Relaxed structures from a DFT study of interstitial Si in BaTiO3 (R3m)

They can include metastable forms and reference structures, such as a clean host or a free molecule. Learned potentials proposed many of the starting structures, and made any amorphous part.

A periodic cell (Ba26O78SiTi26, charge +3, atomic moments summing to 0.8 μB), relaxed in r2SCAN with forces of up to 0.19 eV/Å left:
131
Lattice="-2.8399 11.4772 -4.6628 -8.5196 -1.6396 -9.3255 -5.6797 6.5584 9.3255" pbc="T T T"
Ba -11.357 9.819 -13.952
O -9.923 4.114 -11.533
O -9.974 9.03 -11.544
Ti -11.372 9.822 -10.553
Ba -8.544 8.167 -9.319
O -8.521 3.23 -9.196
O -9.986 5.74 -9.22
O -11.382 8.166 -9.22
O -12.829 10.654 -9.207
O -9.928 10.668 -9.224
O -7.136 10.667 -9.17
Ti -8.526 1.632 -8.2
Ti -11.381 6.551 -8.242
Ti -8.539 11.446 -8.219
Ba -8.57 4.912 -6.976
Ba -11.353 9.848 -6.982
O -8.521 -0.035 -6.872
O -9.971 2.457 -6.875
O -11.38 4.877 -6.883
O -5.711 4.905 -6.87
O -12.81 7.397 -6.856
O -9.93 7.383 -6.92
O -7.131 7.385 -6.916
O -8.54 9.811 -6.911
Ba -5.677 9.811 -6.931
O -12.775 12.308 -6.884
O -9.986 12.305 -6.868
O -7.095 2.467 -6.847
Ti -8.529 8.183 -5.985
Ti -11.37 3.262 -5.896
Ti -11.378 13.103 -5.898
Ti -5.864 3.323 -5.722
Ba -11.374 6.54 -4.664
Ba -5.676 6.556 -4.653
Ba -8.526 11.489 -4.667
Ba -8.561 1.609 -4.618
O -8.529 6.487 -4.608
O -10.012 9.043 -4.602
O -7.06 9.052 -4.61
O -11.39 11.45 -4.551
Ba -14.219 11.496 -4.625
O -5.696 1.622 -4.519
O -9.922 4.083 -4.548
O -7.12 4.083 -4.546
O -4.254 4.105 -4.513
O -12.792 9.026 -4.538
O -4.283 9.046 -4.55
O -5.679 11.492 -4.523
O -15.592 13.952 -4.549
O -12.802 13.951 -4.547
O -9.918 13.961 -4.54
Ti -14.203 14.749 -3.571
Ti -8.618 4.916 -3.506
Ti -2.842 4.89 -3.537
Ti -5.659 9.793 -3.528
Ti -11.324 9.897 -3.517
Ba -8.523 8.195 -2.687
Ba -11.38 3.251 -2.305
Ba -5.693 3.262 -2.265
O -9.946 5.727 -2.271
O -7.069 5.754 -2.254
Ba -14.219 8.199 -2.266
O -5.691 8.194 -2.272
Ba -2.832 8.191 -2.32
O -9.952 10.653 -2.271
O -7.153 10.679 -2.251
Ba -11.379 13.088 -2.314
Ba -5.676 13.118 -2.281
O -8.528 3.257 -2.217
O -2.85 3.276 -2.164
O -12.762 5.722 -2.22
O -4.285 5.764 -2.228
O -11.372 8.138 -2.245
O -12.808 10.653 -2.211
O -4.258 10.664 -2.216
O -14.201 13.082 -2.219
O -8.539 13.097 -2.228
O -12.754 15.567 -2.188
O -4.243 0.837 -2.148
Ti -11.432 6.542 -1.275
Ti -5.657 6.52 -1.29
Ti -8.499 11.527 -1.28
Ti -14.225 11.475 -1.239
Ti -2.841 1.588 -1.065
O -9.885 7.386 -0.069
O -7.158 7.414 -0.069
O -8.548 9.764 -0.079
Ba -8.531 4.853 0.042
Ba -2.846 4.914 0.026
Ba -11.425 9.841 0.039
Ba -5.642 9.86 0.039
O -4.286 2.488 0.15
O -1.399 2.467 0.149
O -11.335 4.905 0.119
O -5.709 4.925 0.108
O -12.771 7.376 0.112
O -4.282 7.403 0.11
Si -8.529 8.19 0.069
O -12.756 12.293 0.122
O -9.977 12.266 0.122
O -7.115 12.263 0.106
O -11.356 14.718 0.118
Ba -8.512 14.735 0.051
O -5.704 14.7 0.119
Ti -5.692 3.292 1.108
Ti -5.692 13.105 1.115
Ti -11.373 13.012 1.151
Ba -11.428 6.502 2.38
Ba -5.629 6.522 2.381
Ti -8.538 8.186 2.38
Ba -8.526 11.534 2.399
O -7.134 13.927 2.443
O -7.127 4.091 2.474
O -4.256 4.111 2.452
O -5.688 11.445 2.47
O -9.919 13.933 2.45
O -8.515 16.355 2.457
O -8.53 6.431 2.577
O -10.056 9.075 2.559
O -7.02 9.067 2.576
Ti -8.524 14.74 3.445
Ti -8.52 4.711 3.572
Ti -5.532 9.928 3.575
O -7.089 5.732 4.818
O -4.291 5.735 4.773
O -5.689 8.158 4.823
O -7.129 10.661 4.813
O -8.528 13.087 4.775
Ba -8.525 8.189 5.138
Ti -5.682 6.524 5.771
O -7.13 7.39 7.184

A periodic cell (Ba12O36SiTi12, charge +4), relaxed in r2SCAN with forces of up to 0.39 eV/Å left:
61
Lattice="-5.6797 6.5584 -4.6628 2.8399 8.198 4.6628 5.6797 6.5584 -4.6628" pbc="T T T"
Ba -0.003 13.048 -9.27
O 2.926 9.805 -6.882
O 0.082 14.741 -6.913
O 1.379 17.23 -6.864
O 1.307 12.223 -6.825
O -2.443 9.881 -6.716
Ti 0 13.213 -5.926
Si -2.008 9.819 -5.146
O -1.226 8.504 -4.706
O -0.812 10.89 -4.719
O 1.467 9.02 -4.553
O -3.526 9.308 -4.627
Ba 2.845 11.405 -4.615
O 1.384 13.752 -4.565
O 4.214 13.87 -4.59
Ba 0.046 16.39 -4.569
O 2.874 6.53 -4.535
O 4.451 8.997 -4.509
O 2.783 16.229 -4.531
O 1.405 18.865 -4.49
Ti 2.797 14.623 -3.577
Ti 3.014 4.986 -3.434
Ti 0.153 9.628 -3.361
Ti 5.541 9.97 -3.343
O 1.325 10.605 -2.351
Ba -0.063 12.896 -2.356
Ba 3.049 17.891 -2.418
O -1.434 5.719 -2.256
O 4.214 5.842 -2.252
Ba -2.858 8.131 -2.282
O -0.015 8.135 -2.25
Ba 2.85 8.199 -2.263
O 1.375 15.308 -2.303
Ba 0.096 3.275 -2.163
O 1.357 5.734 -2.175
O -1.528 10.546 -2.201
O 4.247 10.598 -2.219
O 2.872 12.993 -2.212
Ba 5.676 13.152 -2.227
O 4.36 15.549 -2.19
O -1.44 15.592 -2.211
O -2.826 13.064 -2.11
Ti -0.126 6.479 -1.209
Ti -2.837 11.416 -1.219
Ti 0.04 15.833 -1.191
Ti 5.725 16.311 -1.165
Ti 2.919 11.557 -1.017
Ba -0.037 9.773 0.045
O -0.069 4.921 0.133
O 4.238 7.451 0.131
O 2.841 9.867 0.109
O -1.35 12.198 0.128
O 1.437 12.239 0.096
O 4.278 12.204 0.119
O -0.084 14.566 0.075
Ba 2.973 14.602 0.062
Ba 2.489 5.463 0.234
O 1.378 7.576 0.175
Ti 2.824 8.355 1.145
Ti 0.034 12.9 1.182
O 1.461 9.049 2.487

A periodic cell (Ba12O36SiTi12, charge +4), relaxed in HSE06:
61
Lattice="-5.6797 6.5584 -4.6628 2.8399 8.198 4.6628 5.6797 6.5584 -4.6628" pbc="T T T"
Ba 0.032 13.091 -9.275
O 1.342 12.297 -6.962
O 2.824 9.748 -6.917
O -2.81 9.768 -6.844
O -1.426 12.343 -6.833
O 1.529 17.268 -6.839
Ti -0.132 13.049 -5.856
Ba 2.45 11.261 -4.936
O -2.841 6.481 -4.567
O -0.074 11.438 -4.603
O 1.483 13.935 -4.562
O -1.388 13.965 -4.581
O 2.92 16.289 -4.578
O 2.856 6.517 -4.485
O -1.423 8.978 -4.529
O 1.316 8.998 -4.543
O 4.273 9.059 -4.527
O 1.42 18.879 -4.463
O 4.271 13.646 -4.353
Ti -0.107 9.734 -3.577
Ti 5.643 9.633 -3.515
Ti 2.681 14.807 -3.526
Si 4.267 12.28 -3.373
O 4.294 10.921 -2.393
O 3.079 12.965 -2.408
Ba 2.797 17.991 -2.355
Ba -0.031 3.246 -2.3
Ba -2.892 8.14 -2.312
Ba 2.768 8.167 -2.333
Ba 0.003 13.069 -2.337
O 1.461 15.509 -2.258
O -1.417 5.707 -2.215
O -0.066 8.136 -2.184
O 5.628 8.245 -2.249
O -1.403 10.629 -2.23
O 1.485 10.658 -2.2
O -2.705 13.101 -2.218
O 4.351 15.531 -2.201
O -1.338 15.603 -2.231
O 1.353 5.702 -2.138
Ba 6.155 13.304 -1.966
Ti -0.057 6.504 -1.31
Ti -2.738 11.386 -1.254
Ti -0.048 16.397 -1.257
Ti 5.664 16.363 -1.267
Ti 2.664 11.357 -1.046
Ba 2.794 4.89 0.049
O 2.912 9.843 0.036
Ba 5.686 9.882 -0.013
O 1.457 12.289 0.024
Ba 2.868 14.708 -0.009
O 1.363 2.496 0.09
Ba -0.01 9.754 0.068
O -1.348 12.264 0.097
O 4.33 12.317 0.148
O 1.535 7.423 0.188
O -0.22 5.043 0.314
Ti 2.908 8.132 1.093
Ti -0.083 13.139 1.059
Ti 5.654 13.081 1.129
O 1.46 9.069 2.475

A periodic cell (Ba12O36SiTi12, charge +3, net moment 1 μB), relaxed in HSE06:
61
Lattice="-5.6797 6.5584 -4.6628 2.8399 8.198 4.6628 5.6797 6.5584 -4.6628" pbc="T T T"
Ba 0.005 9.848 -6.98
O 1.374 12.276 -6.983
O -2.837 9.788 -6.94
O 2.836 9.793 -6.873
O -1.39 12.281 -6.934
Ti -0.012 12.924 -5.934
Ti 3.002 8.283 -5.813
O 1.453 13.997 -4.841
O 2.815 16.355 -4.806
Ba -2.834 11.449 -4.705
O 0.031 11.581 -4.664
Si 2.804 14.786 -4.671
O 4.271 9.049 -4.585
O -1.357 9.066 -4.612
Ba 2.819 11.422 -4.629
O 1.396 18.835 -4.613
O 2.851 6.499 -4.526
O 1.407 9.073 -4.529
Ba 0.024 6.493 -4.24
Ti 0.01 9.695 -3.526
Ti 5.592 9.772 -3.354
Ba -2.844 8.15 -2.731
O 5.683 8.248 -2.363
Ba -0.027 3.277 -2.303
Ba 2.818 8.135 -2.309
O -0.027 8.291 -2.309
O 4.277 10.614 -2.255
O -1.471 10.737 -2.307
O -2.849 13.117 -2.284
Ba -0.063 13.071 -2.347
Ba 5.729 13.077 -2.29
Ti 2.848 14.723 -2.349
O -1.411 15.588 -2.279
O -1.384 5.761 -2.211
O 1.377 5.763 -2.178
O 1.463 10.684 -2.191
O 2.862 12.98 -2.13
O 1.333 15.585 -2.14
O 4.325 15.627 -2.079
Ti -2.833 11.492 -1.372
Ti -0.191 16.495 -1.26
Ti 0.011 6.376 -1.117
Ti 2.743 11.316 -1.083
O -1.499 7.455 -0.071
O 1.421 2.456 -0.019
Ba 0.014 9.821 0.026
Ba 5.617 9.845 0.011
Ba 8.507 14.725 -0.015
O -0.04 4.998 0.073
O 1.409 7.425 0.121
O 4.195 7.425 0.07
O 2.83 9.822 0.083
O -1.393 12.244 0.058
O 1.412 12.241 0.106
O 4.3 12.292 0.125
O -0.002 14.621 0.071
Ti -0.057 13.06 1.041
Ti 5.718 13.076 1.019
Ti 2.84 8.123 1.07
O 1.435 4.125 2.327
O 1.381 9.054 2.462

A periodic cell (Ba12O36SiTi12, charge +2), relaxed in HSE06 with forces of up to 0.18 eV/Å left:
61
Lattice="-5.6797 6.5584 -4.6628 2.8399 8.198 4.6628 5.6797 6.5584 -4.6628" pbc="T T T"
O 1.361 12.241 -7.011
O -2.853 9.797 -6.921
O 2.832 9.79 -6.888
O -1.385 12.28 -6.931
Ti -3.036 8.304 -5.904
Ti 0.029 12.935 -5.938
Ti 2.992 8.296 -5.818
O 1.472 13.998 -4.961
O 2.823 16.336 -4.918
Ba -2.829 11.454 -4.703
O 0.051 11.583 -4.667
O -1.353 9.074 -4.621
O 4.266 9.063 -4.588
Ba 2.825 11.441 -4.634
O 1.393 18.829 -4.603
O 2.856 6.492 -4.514
O 1.424 9.086 -4.549
Si 2.815 14.771 -4.489
Ba 0.04 6.492 -4.167
Ti 0.014 9.704 -3.549
Ti 5.614 9.765 -3.367
Ba -2.829 8.151 -2.657
O 5.657 8.241 -2.38
Ba -0.06 13.08 -2.357
Ba -0.027 3.276 -2.302
Ba 2.827 8.135 -2.305
O 0.006 8.314 -2.33
O -1.455 10.761 -2.349
O -2.855 13.121 -2.281
Ba 5.719 13.081 -2.283
O -1.43 15.598 -2.261
Ba 2.842 18.039 -2.345
O -1.39 5.709 -2.228
O 4.267 10.612 -2.24
O 1.463 10.683 -2.2
Ti 2.813 14.735 -2.231
O 1.38 5.768 -2.15
O 2.866 12.961 -2.127
O 1.274 15.613 -2.149
O 4.335 15.632 -2.065
Ti -2.81 11.457 -1.364
Ti -0.016 6.383 -1.082
Ti 2.756 11.31 -1.101
O -1.486 7.454 -0.222
O 1.402 2.471 0.008
Ba 0 9.808 0.008
Ba 5.639 9.83 0.006
O -1.393 12.231 0.033
Ba 8.507 14.726 -0.016
O -0.061 5.001 0.086
O 1.397 7.416 0.127
O 4.19 7.428 0.088
O 2.824 9.815 0.091
O 1.405 12.238 0.1
O 4.304 12.289 0.139
O -0.01 14.622 0.072
Ti -0.036 13.066 1.034
Ti 5.724 13.074 1.038
Ti 2.831 8.127 1.087
O 1.417 4.14 2.306
O 1.378 9.05 2.462

A periodic cell (Ba12O36SiTi12, charge +3, net moment 1 μB), relaxed in HSE06:
61
Lattice="-5.6797 6.5584 -4.6628 2.8399 8.198 4.6628 5.6797 6.5584 -4.6628" pbc="T T T"
Ba 0.036 13.095 -9.279
O 1.357 12.286 -6.974
O 2.814 9.746 -6.918
O -2.822 9.829 -6.855
O 1.514 17.276 -6.854
O -1.411 12.35 -6.835
Ti -0.116 13.082 -5.848
Ba 2.442 11.258 -4.936
O -2.842 6.494 -4.561
O -0.074 11.425 -4.598
O 1.455 13.902 -4.599
O -1.383 13.963 -4.595
Ba 0.023 16.41 -4.649
O 2.904 16.421 -4.646
O 2.854 6.531 -4.497
O -1.436 8.99 -4.518
O 1.313 8.992 -4.543
O 4.265 9.047 -4.525
O 1.434 18.895 -4.473
O 4.312 13.6 -4.373
Ti -0.124 9.767 -3.571
Ti 5.654 9.627 -3.514
Ti 2.751 14.709 -3.505
Si 4.294 12.239 -3.381
O 4.307 10.894 -2.389
O 3.105 12.933 -2.42
Ba 2.793 17.986 -2.353
Ba -0.025 3.235 -2.294
Ba -2.893 8.131 -2.309
Ba 2.767 8.161 -2.327
O -1.391 10.638 -2.251
Ba -0.003 13.071 -2.334
O -2.709 13.196 -2.276
O -1.408 5.704 -2.217
O 1.362 5.707 -2.15
O -0.075 8.128 -2.177
O 5.635 8.232 -2.241
O 1.485 10.657 -2.204
O 4.33 15.53 -2.212
O -1.362 15.631 -2.242
O 1.382 15.598 -2.218
Ba 6.154 13.292 -1.952
Ti -0.042 6.508 -1.308
Ti -0.002 16.375 -1.285
Ti -2.763 11.281 -1.164
Ti 5.655 16.355 -1.247
Ti 2.674 11.346 -1.038
O 2.913 9.865 0.025
O 1.463 12.297 0.024
Ba 2.867 14.715 -0.009
O 1.35 2.509 0.111
Ba 2.793 4.887 0.065
Ba -0.003 9.753 0.072
O -1.339 12.287 0.074
O 4.341 12.323 0.144
O 1.52 7.424 0.167
O -0.2 5 0.308
Ti 2.911 8.078 1.136
Ti -0.088 13.141 1.062
Ti 5.658 13.059 1.157
O 1.431 9.077 2.472

A periodic cell (Ba12O36SiTi12), relaxed in HSE06 with forces of up to 0.15 eV/Å left:
61
Lattice="-5.6797 6.5584 -4.6628 2.8399 8.198 4.6628 5.6797 6.5584 -4.6628" pbc="T T T"
O 1.356 12.227 -7.053
Ba 0.013 9.871 -7.01
O 0.051 14.605 -6.995
O -2.809 9.765 -6.941
O 2.81 9.771 -6.915
Ti -2.693 8.284 -5.838
Ti 2.898 8.324 -5.753
Ti -0.077 13.141 -5.805
Ba 2.602 11.649 -4.898
O 4.266 8.815 -4.765
O -4.231 8.896 -4.822
Ba -2.805 11.515 -4.653
O 1.297 13.857 -4.702
O 2.785 6.511 -4.57
Ba 0.027 6.624 -4.61
O -1.472 8.966 -4.645
O 1.422 9.048 -4.587
O -0.079 11.418 -4.629
O 4.185 13.926 -4.592
O 2.828 16.316 -4.571
Ba 0.096 16.315 -4.54
O 5.282 11.3 -4.115
Ti -2.801 5.03 -3.515
Ti 0.1 9.952 -3.464
Ti 6.124 9.529 -3.398
Ti 2.96 14.839 -3.444
Si 4.219 10.652 -2.901
O -1.504 5.716 -2.303
O 4.188 5.7 -2.291
Ba -2.72 8.143 -2.251
Ba 2.821 8.076 -2.317
O -0.008 8.163 -2.251
O -4.125 10.456 -2.308
O -1.457 10.614 -2.286
O 1.227 10.688 -2.3
O -2.855 12.989 -2.281
Ba 0 13.17 -2.327
Ba 5.798 13.327 -2.304
O 1.416 15.543 -2.273
O 4.213 15.542 -2.321
Ba -0.018 3.323 -2.239
O 2.784 13.136 -2.209
O 1.276 5.717 -2.009
O 4.675 11.28 -1.476
Ti -2.707 11.492 -1.219
Ti 0.051 6.719 -1.139
Ti 2.833 11.687 -1.078
O 4.224 7.337 -0.05
O 2.82 9.803 0.003
O -1.49 12.224 -0.011
O 6.983 12.289 0.043
Ba -2.833 14.669 -0.027
O -0.02 14.687 0.044
O 1.334 7.365 0.054
Ba 0.027 9.91 0.052
O 1.319 12.294 0.079
O 4.06 12.516 0.393
Ti 5.702 13.093 1.085
Ti 2.863 8.383 1.165
O 4.228 8.929 2.256
O 1.456 9.012 2.297

A periodic cell (Ba12O36SiTi12, charge +4), relaxed in DD-RSH-CAM:
61
Lattice="-5.6797 6.5584 -4.6628 2.8399 8.198 4.6628 5.6797 6.5584 -4.6628" pbc="T T T"
Ba 0.033 13.087 -9.275
O 1.334 12.299 -6.959
O 2.819 9.745 -6.908
O -2.813 9.759 -6.842
O -1.428 12.348 -6.829
O 1.548 17.276 -6.825
Ti -0.133 13.055 -5.869
Ba 2.439 11.262 -4.94
O -2.842 6.469 -4.566
O -0.08 11.434 -4.604
O 1.491 13.945 -4.557
O -1.38 13.967 -4.585
O 2.928 16.284 -4.574
O 2.849 6.51 -4.486
O -1.432 8.979 -4.534
O 1.301 9.007 -4.533
O 4.269 9.057 -4.523
O 1.406 18.89 -4.454
O 4.27 13.635 -4.348
Ti -0.123 9.742 -3.587
Ti 5.632 9.632 -3.523
Ti 2.688 14.81 -3.526
Si 4.264 12.278 -3.373
O 4.298 10.927 -2.399
O 3.085 12.958 -2.414
Ba 2.797 17.994 -2.363
Ba -0.031 3.24 -2.301
Ba -2.9 8.143 -2.317
Ba 2.754 8.16 -2.337
O 5.624 8.249 -2.257
Ba 0.009 13.069 -2.343
O 1.461 15.514 -2.265
O -1.427 5.705 -2.219
O -0.079 8.124 -2.181
O -1.397 10.625 -2.233
O 1.497 10.661 -2.186
O -2.699 13.095 -2.212
O 4.357 15.537 -2.196
O -1.333 15.601 -2.23
O 1.333 5.704 -2.131
Ba 6.164 13.301 -1.971
Ti -0.077 6.501 -1.318
Ti -2.719 11.39 -1.256
Ti -0.04 16.396 -1.261
Ti 5.67 16.362 -1.267
Ti 2.674 11.357 -1.044
Ba 2.784 4.893 0.044
O 2.921 9.845 0.038
Ba 5.693 9.891 -0.019
O 1.46 12.285 0.024
Ba 2.873 14.711 -0.016
O 1.349 2.498 0.094
Ba -0.001 9.746 0.069
O -1.339 12.261 0.099
O 1.557 7.43 0.203
O 4.332 12.321 0.157
O -0.236 5.042 0.315
Ti 2.931 8.137 1.087
Ti -0.067 13.131 1.052
Ti 5.653 13.086 1.131
O 1.453 9.068 2.487

A periodic cell (Ba12O36SiTi12, charge +3, net moment 1 μB), relaxed in DD-RSH-CAM with forces of up to 0.12 eV/Å left:
61
Lattice="-5.6797 6.5584 -4.6628 2.8399 8.198 4.6628 5.6797 6.5584 -4.6628" pbc="T T T"
Ba 0.006 9.85 -6.977
O 1.37 12.272 -6.986
O -2.832 9.785 -6.943
O 2.832 9.787 -6.868
O -1.381 12.279 -6.935
Ti -0.004 12.925 -5.945
Ti 2.993 8.282 -5.813
O 1.464 14.001 -4.855
O 2.817 16.344 -4.822
O -4.251 9.009 -4.689
Ba -2.83 11.451 -4.708
O 0.035 11.591 -4.674
O 4.174 14.017 -4.735
Si 2.806 14.785 -4.685
O -1.348 9.075 -4.608
O 4.269 9.05 -4.585
Ba 2.818 11.419 -4.63
O 1.395 18.832 -4.615
O 2.853 6.488 -4.519
O 1.405 9.079 -4.523
Ba 0.028 6.487 -4.227
Ti 0.008 9.697 -3.522
Ti 5.587 9.772 -3.364
Ba -2.842 8.147 -2.74
O 5.683 8.252 -2.372
Ba -0.07 13.07 -2.351
Ba -0.029 3.277 -2.302
Ba 2.817 8.132 -2.311
O -0.027 8.3 -2.313
O 4.276 10.614 -2.256
O -1.475 10.744 -2.31
O -2.852 13.114 -2.284
Ba 5.73 13.078 -2.287
Ti 2.845 14.725 -2.35
O -1.407 15.593 -2.282
O -1.373 5.764 -2.199
O 1.37 5.768 -2.164
O 1.469 10.693 -2.186
O 2.858 12.992 -2.103
O 1.336 15.584 -2.125
O 4.317 15.623 -2.061
Ti -2.838 11.489 -1.379
Ti -0.189 16.496 -1.272
Ti 0.011 6.374 -1.109
Ti 2.747 11.319 -1.087
Ba 0.016 9.82 0.02
Ba 5.615 9.841 0
O -0.042 4.997 0.079
O 1.408 7.428 0.127
O 4.184 7.43 0.075
O 2.826 9.821 0.081
O -1.39 12.241 0.058
O 1.408 12.235 0.114
O 4.309 12.29 0.133
O -0.004 14.605 0.078
Ti -0.059 13.05 1.037
Ti 5.727 13.07 1.019
Ti 2.837 8.129 1.068
O 1.435 4.128 2.324
O 1.371 9.059 2.469
Ba 2.826 8.167 4.642

A periodic cell (Ba12O36SiTi12, charge +2), relaxed in DD-RSH-CAM with forces of up to 0.12 eV/Å left:
61
Lattice="-5.6797 6.5584 -4.6628 2.8399 8.198 4.6628 5.6797 6.5584 -4.6628" pbc="T T T"
O 1.361 12.236 -7.015
O -2.848 9.796 -6.919
O 2.831 9.785 -6.878
O -1.374 12.278 -6.931
Ti 0.043 12.933 -5.949
Ti 2.98 8.293 -5.818
O 1.481 14.002 -4.984
O 2.825 16.328 -4.942
Ba -2.825 11.47 -4.706
O 0.056 11.599 -4.679
O -1.346 9.09 -4.613
O 4.265 9.062 -4.59
Ba 2.822 11.442 -4.628
O 1.391 18.822 -4.6
O 2.858 6.482 -4.5
O 1.425 9.093 -4.541
Si 2.816 14.773 -4.511
Ba 0.052 6.481 -4.171
Ti 0.016 9.713 -3.545
Ti 5.611 9.76 -3.379
Ba -2.827 8.147 -2.667
O 5.658 8.247 -2.392
O -1.46 10.769 -2.352
Ba -0.066 13.081 -2.359
Ba -0.031 3.274 -2.309
Ba 2.826 8.128 -2.304
O 0.003 8.327 -2.345
O -2.858 13.119 -2.28
Ba 5.719 13.082 -2.274
O -1.427 15.606 -2.259
Ba 2.847 18.036 -2.341
O -1.378 5.711 -2.224
O 4.268 10.611 -2.239
O 1.471 10.692 -2.192
Ti 2.813 14.738 -2.244
O 1.368 5.773 -2.138
O 2.864 12.976 -2.091
O 1.281 15.61 -2.119
O 4.326 15.627 -2.042
Ti -2.821 11.452 -1.374
Ti -0.194 16.502 -1.252
Ti -0.022 6.378 -1.075
Ti 2.763 11.312 -1.104
O -1.492 7.459 -0.235
O 1.405 2.469 -0.002
Ba -0.004 9.805 0.007
Ba 5.638 9.825 0.001
O -1.39 12.224 0.034
Ba 8.501 14.715 -0.022
O -0.065 5 0.086
O 1.393 7.424 0.134
O 4.177 7.439 0.096
O 2.819 9.817 0.087
O 1.402 12.229 0.108
O -0.013 14.604 0.082
O 4.315 12.284 0.154
Ti -0.042 13.048 1.027
Ti 5.735 13.068 1.041
Ti 2.825 8.131 1.086
O 1.418 4.141 2.3
O 1.371 9.056 2.471

A periodic cell (Ba12O36SiTi12), relaxed in DD-RSH-CAM:
61
Lattice="-5.6797 6.5584 -4.6628 2.8399 8.198 4.6628 5.6797 6.5584 -4.6628" pbc="T T T"
O 1.365 12.206 -7.059
Ba 0.014 9.871 -7.017
O 0.077 14.574 -7.005
O -2.814 9.761 -6.94
O 2.813 9.761 -6.914
Ti -2.699 8.292 -5.834
Ti 2.892 8.323 -5.763
Ti -0.075 13.135 -5.802
Ba 2.618 11.638 -4.889
O 4.24 8.806 -4.761
O -4.231 8.89 -4.824
O -1.479 8.966 -4.654
Ba -2.81 11.523 -4.659
O 1.286 13.84 -4.711
O 2.783 6.501 -4.57
Ba 0.023 6.627 -4.604
O 1.411 9.044 -4.597
O -0.084 11.417 -4.642
O 4.191 13.926 -4.585
O 2.835 16.306 -4.564
Ba 0.103 16.314 -4.543
O 5.292 11.271 -4.079
Ti -2.805 5.033 -3.515
Ti 0.095 9.955 -3.475
Ti 6.131 9.508 -3.383
Ti 2.967 14.841 -3.425
Si 4.245 10.656 -2.864
O -1.513 5.723 -2.308
O 4.184 5.697 -2.296
Ba 2.826 8.081 -2.334
O -0.012 8.174 -2.257
O -4.122 10.428 -2.294
O -1.456 10.61 -2.292
O 1.209 10.69 -2.32
O -2.858 12.964 -2.277
Ba 0.001 13.177 -2.33
Ba 5.814 13.327 -2.309
O 1.418 15.549 -2.275
O 4.218 15.542 -2.32
Ba -0.024 3.341 -2.224
Ba -2.716 8.131 -2.24
O 2.784 13.149 -2.201
O 1.256 5.732 -1.993
O 4.672 11.308 -1.453
Ti -2.698 11.474 -1.233
Ti 0.05 6.747 -1.141
Ti 2.843 11.708 -1.059
O 4.221 7.344 -0.065
O 1.331 7.387 0.046
O 2.822 9.82 0.006
Ba 0.032 9.927 0.049
O -1.489 12.214 -0.023
Ba -2.833 14.667 -0.039
O -0.023 14.682 0.042
O 1.323 12.3 0.076
O 6.973 12.288 0.053
O 4.051 12.524 0.405
Ti 2.863 8.4 1.145
Ti 5.709 13.093 1.083
O 4.214 8.927 2.24
O 1.462 9.018 2.287

A periodic cell (Ba12O36SiTi12, charge +3, net moment 1 μB), relaxed in DD-RSH-CAM:
61
Lattice="-5.6797 6.5584 -4.6628 2.8399 8.198 4.6628 5.6797 6.5584 -4.6628" pbc="T T T"
Ba 0.035 13.09 -9.279
O 1.358 12.281 -6.978
O 2.807 9.74 -6.91
O -2.826 9.82 -6.852
O -1.406 12.355 -6.828
O 1.532 17.288 -6.844
Ti -0.108 13.097 -5.852
Ba 2.432 11.26 -4.942
Ba 0.032 16.418 -4.656
O 2.911 16.427 -4.651
O -2.843 6.485 -4.557
O -0.077 11.415 -4.594
O 1.453 13.898 -4.605
O -1.376 13.966 -4.598
O 2.845 6.524 -4.496
O -1.443 8.994 -4.519
O 1.3 8.998 -4.534
O 4.261 9.042 -4.523
O 1.418 18.906 -4.463
O 4.317 13.58 -4.369
Ti -0.13 9.772 -3.582
Ti 5.64 9.628 -3.52
Ti 2.764 14.705 -3.502
Si 4.295 12.228 -3.383
O 4.31 10.895 -2.393
O 3.114 12.918 -2.428
Ba 2.791 17.987 -2.363
Ba -2.897 8.133 -2.315
Ba 2.759 8.159 -2.327
Ba -0.002 13.074 -2.337
O -2.704 13.207 -2.278
O -1.411 5.703 -2.217
O -0.084 8.117 -2.171
O 5.635 8.233 -2.246
O -1.387 10.637 -2.249
O 1.491 10.661 -2.193
O 4.33 15.527 -2.211
O -1.362 15.633 -2.243
O 1.37 15.599 -2.214
O 1.348 5.711 -2.143
Ba 6.162 13.29 -1.958
Ti -0.055 6.507 -1.312
Ti -0.004 16.382 -1.29
Ti 5.656 16.354 -1.251
Ti -2.74 11.276 -1.166
Ti 2.679 11.349 -1.037
O 2.918 9.87 0.023
O 1.462 12.294 0.023
Ba 2.865 14.72 -0.011
O 1.334 2.508 0.119
Ba 2.787 4.891 0.06
Ba 0.009 9.747 0.073
O -1.331 12.29 0.074
O 1.537 7.432 0.178
O 4.343 12.329 0.15
O -0.213 4.987 0.31
Ti 2.931 8.079 1.132
Ti -0.08 13.142 1.058
Ti 5.656 13.07 1.156
Ba 2.816 11.429 2.362
O 1.419 9.075 2.486
